compound & symmetry & case & observed & functional & remark & result \\
\hline
clausthalite (PbSe) & - & - & zone-centre TO phonon 44 cm⁻¹ (NaCl type, 77 K) & PBE+rVV10L & without LO-TO splitting & highest zone-center phonon frequency 48 cm-1 \\
Ta₃Hf₃C₂N & P3, #143 & - & - & r²SCAN & - & density 14.08 g/cm³; mean distance to the nearest neighbour 2.203 Å; lattice constant a 5.496 Å; lattice constant c 5.031 Å; mean distance from the Hf site to its 3 nearest neighbours 2.254 Å \\
La₃ScO₆ & Cm, #8 & - & - & BLYP+D3(BJ)-ATM & - & calculated band gap 3.7 eV \\
Ga2PSb & Pmm2 & - & - & WC & doubtful: it includes the strain energy of another functional's geometry & energy relative to the P-4m2 order with 33% unlike pairs -0.022 meV/atom \\
ordered Hf₀.₂₅Ti₀.₇₅N & Pm3̄m, #221 & - & - & GFN1-xTB (tight binding) & - & shear modulus (Hill average) 112.0 GPa; Young's modulus (Hill average) 287.5 GPa; elastic constant C11 395.4 GPa; elastic constant C12 134.4 GPa; elastic constant C44 101.1 GPa \\
TaNb3V2N6 & P3m1 & +0.75% biaxial strain in the (0001) plane & - & MACE-MPA-0 (machine-learned potential) & - & energy relative to the unstrained cell 2.313 meV/atom; mean in-plane stress, positive in tension 4.749 GPa \\
epsilon-Cu3Sn & Pmmn & - & density 8.9 g/cm³ (orthorhombic Cu3Ti type), a = 4.32, b = 5.49, c = 4.74 Å (diffraction, on the paper's own axes) & GGA-PBEsol & - & density 9.270 g/cm³; mean distance to the nearest neighbour 2.599 Å; lattice constant a 4.266 Å; lattice constant b 5.396 Å; lattice constant c 4.814 Å; mean distance from the Cu site to its 12 nearest neighbours 2.691 Å \\
HfTi2Si2 & I4/mmm & -1.2% biaxial strain in the (110) plane & - & GGA-PBE & - & density of states within about 0.2 eV of the Fermi level 0.683 states/eV per atom; energy relative to the unstrained cell 4.406 meV/atom; mean in-plane stress, positive in tension -3.485 GPa \\
CdZn₃S₂Se₂ & P3m1, #156 & at a pressure of 2 GPa & - & HSE06+D3(BJ)-ATM & - & calculated smallest direct gap 1.820 eV \\
Ag₂Sn₂C₃ & R3m, #160 & - & - & GGA-PBEsol & - & density 7.497 g/cm³; mean distance to the nearest neighbour 2.215 Å; lattice constant a 3.508 Å; lattice constant c 30.51 Å; mean distance from the Ag site to its first shell of neighbours 2.388 Å \\
CdTe & - & +1% (111) biaxial strain & - & GGA-PBE & - & lowest optical phonon at the zone centre (negative if imaginary) 127.3 cm⁻¹ \\
NbW₂MoS₈ & P3m1, #156 & -0.5% (0001) biaxial strain & - & r2SCAN+D3(BJ) & - & volume 18 Å³/atom \\
CrCS & Pmn2₁, #31 & +1.6% (001) biaxial strain & - & MACE-MPA-0 (machine-learned potential) & doubtful: it relaxed to a cell whose proportions differ from the given one's by over 8% & energy relative to the unstrained cell 2.430 meV/atom; mean in-plane stress, positive in tension 1.843 GPa \\
SrScIr₄ & F4̄3m, #216 & - & - & GGA-PBE & - & density of states within about 0.2 eV of the Fermi level 0.881 states/eV per atom \\
ordered W₀.₅Mo₀.₅O₃ & P4/mmm, #123 & at a pressure of 10 GPa & - & SevenNet-l3i5 (machine-learned potential) & - & volume 14 Å³/atom \\
Sn₂ZrTiO₆ & P4mm, #99 & at a pressure of 4 GPa & - & GGA-PBE & - & lattice constant a 5.567 Å; lattice constant c 4.364 Å; density 5.802 g/cm³; mean distance to the nearest neighbour 2.003 Å; shortest distance from O to its first shell of neighbours 1.728 Å; longest distance from O to its first shell of neighbours 2.092 Å \\
Y₂ScInN₄ & R3m, #160 & (0001) biaxial strain, ε∥ = -3.6%, ε⊥ = 0 & - & SevenNet-l3i5 (machine-learned potential) & - & energy relative to the unstrained cell 50.56 meV/atom; mean in-plane stress, positive in tension -17.74 GPa \\
MgC₂ & I4/mmm, #139 & - & - & GGA-PBE & - & volume 12 Å³/atom \\
Cu₂AlGaO₄ & Imm2, #44 & -1% (001) biaxial strain & - & GGA-PBEsol & - & volume 10 Å³/atom \\
Mn₂SnMoO₇ & Cm, #8 & (001) biaxial strain, ε∥ = +2%, ε⊥ = 0 & - & DFT-LDA & - & net magnetic moment 0.9 μB/atom \\
MoRe & Pm3̄m, #221 & at a pressure of 16 GPa & - & GGA-PBE & - & volume 15 Å³/atom \\
Cd2AsBr & P3m1 & - & - & SevenNet-0 (machine-learned potential) & - & volume 33 Å³/atom \\
ScPO₄ & I4̄, #82 & - & - & GGA-PBE & - & formation energy -2.9 eV/atom \\
Th₂Sn & I4/mcm, #140 & in the unit cell of Th₂Ge & - & r²SCAN & without LO-TO splitting & highest zone-center phonon frequency 191 cm-1 \\
TiSiC₂ & P6₃mc, #186 & ε_[0001] = +1.5%, uniaxial & - & PET-OMat-S (machine-learned potential) & - & volume 12 Å³/atom \\
Sb2RuFeO6 & C2/m & - & - & GGA-PBE & - & density of states within about 0.2 eV of the Fermi level 0.617 states/eV per atom; spin polarisation near the Fermi level -43.99 %; largest spin moment on one atom 3.275 μB \\
PtSe₂ & P3̄m1, #164 & in the unit cell of PtS₂ & PtSe2 (1T, P-3m1): band gap 0.62 eV (film, bilayer, scanning tunneling spectroscopy) & HSE & - & calculated band gap 0.0 eV \\
SbTaSe₄ & P6̄m2, #187 & -2% (0001) biaxial strain & - & rev-vdW-DF2 & - & calculated band gap 0.0 eV \\
NiFe & C2/m & - & Fe0.5Ni0.5 (alloy, Fm-3m): saturation moment per atom 1.56 μB (single crystal, 300 K, disordered, volume magnetization) & GGA-PBEsol & - & net magnetic moment 1.6 μB/atom \\
Mo3Mn3IrAu & Pm & - & - & r²SCAN & - & density of states within about 0.2 eV of the Fermi level 1.008 states/eV per atom \\
Sc₂InAlO₆ & R3, #146 & in the unit cell of Sc₂GaAlO₆ & - & r2SCANh & - & calculated smallest direct gap 5.777 eV \\
SnGeTi₂O₈ & Pmmm, #47 & uniaxially strained by +1.6% along [001], zero transverse strain & - & HSE & - & calculated band gap 3.0 eV \\